cubic LiHf$_{6}$N$_{8}$ (Fm$\bar{3}$m, cubic) | r²SCAN | shear modulus 185 GPa | Young's modulus 448 GPa
tetragonal magnesium telluride (P4/nmm, tetragonal) | HSE | computed least direct gap 2.46 eV [experiment: MgTe (F-43m): band gap = 3.6 eV]
NaNiGa2Al4 (P4/mmm) | GGA-PBEsol | density 3.90 g/cm³ | states at Fermi level 0.32 per eV per atom
rhombohedral Ti$_{2}$CoRu$_{2}$IrAl$_{2}$ (R3m, rhombohedral) | GGA-PBEsol | bulk modulus 232 GPa
monoclinic Cs$_{2}$TlGaTe$_{4}$ (C2/c, monoclinic) | r²SCAN | net moment 0.0 μB per atom
cubic Ca$_{3}$YO$_{4}$ (Pm$\bar{3}$m, cubic) | r²SCAN, for the best-conducting or the mean polarisation | photon energy at which transitions between bands give an ε2 of 1 for the best-conducting or the mean polarisation 1.10 eV | energy of the lowest plasmon for the best-conducting or the mean polarisation 2.32 eV
Cs2WSe4 (Pnma) | r²SCAN+rVV10 | shear modulus 9 GPa | Young's modulus 22 GPa
cubic Sc$_{3}$ZrN$_{4}$ (Pm$\bar{3}$m, cubic) | r²SCAN, from the Fermi surface | mean plasma frequency 4.94 eV
tetragonal Zn$_{3}$Al$_{2}$Ge$_{3}$P$_{8}$ (P$\bar{4}$, tetragonal) | HSE | computed least direct gap 1.94 eV
LiTaCoGa (F-43m) | r²SCAN+rVV10 (remark: with spin-orbit coupling) | energy above competing phases 51 meV/atom
orthorhombic CoNi$_{2}$Ga$_{2}$Ge (Amm2, orthorhombic) | GGA-PBEsol | volume 14 Å³ per atom
SiPOF5 (Cm) | the Bethe-Salpeter equation for an X-ray absorption spectrum (on r²SCAN's bands) | cross-section at the first peak of the P K edge by the Bethe-Salpeter equation 1.15 Mb
monoclinic ordered In$_{0.125}$Ga$_{0.875}$N (Cm, monoclinic), (021) facet | r²SCAN | surface energy 1.7 J/m²
monoclinic HgPt$_{2}$Se$_{2}$S$_{2}$ (P2/m, monoclinic) | r²SCAN+rVV10 | shear modulus 25 GPa | Young's modulus 63 GPa
NaLi2In3Se3S3 (P31m) | r²SCAN+rVV10 | shear modulus 25 GPa | Young's modulus 65 GPa
tetragonal TiAl$_{4}$ (I4/m, tetragonal), spin-restricted | r²SCAN | shear modulus 51.6 GPa | Young's modulus 133 GPa
cubic NaB$_{12}$ (Fm$\bar{3}$m, cubic) | r²SCAN | bulk modulus 195 GPa
cubic copper germanide (Fm$\bar{3}$m, cubic), (331) facet | r²SCAN | surface energy 1.1 J/m²
orthorhombic ordered Mg$_{0.5}$Hg$_{0.25}$Cd$_{0.25}$S (Pmm2, orthorhombic), temperature: 300 | Boltzmann equation in PET-MAD, on a structure that the potential relaxed and DFT didn't | share of the lattice thermal conductivity that is tunnelling between modes at 300 K by the Boltzmann equation in a learned potential 3.53 % | share of the heat-carrying phonons' scattering that is by four-phonon collisions at 300 K by the Boltzmann equation in a learned potential 19.2 % | free path beyond which half of the heat is carried at 300 K by the Boltzmann equation in a learned potential 14.6 nm | lattice thermal conductivity along a at 300 K by the Boltzmann equation in a learned potential 4.52 W/(m K) | lattice thermal conductivity along b at 300 K by the Boltzmann equation in a learned potential 3.80 W/(m K) | lattice thermal conductivity along c at 300 K by the Boltzmann equation in a learned potential 1.62 W/(m K)
rhombohedral Y$_{2}$InTe$_{4}$ (R3m, rhombohedral), spin-restricted | vdW-DF3-opt2 | density 5.69 g/cm³ | states at Fermi level 0.47 per eV per atom
Cu4Se3S (P3m1) | r²SCAN+rVV10, from the optical spectrum | plasma energy of the free electrons 3.89 eV
Mg4CuAg3Sb4 (Cc) | r²SCAN | density 6.20 g/cm³ | energy above competing phases 37 meV/atom | cohesive energy 2.72 eV/atom
Al2CTe (I-42d) | HSE | computed band gap 1.4 eV
rhombohedral KNaScInO$_{4}$ (R3m, rhombohedral) | r²SCAN | volume 13 Å³ per atom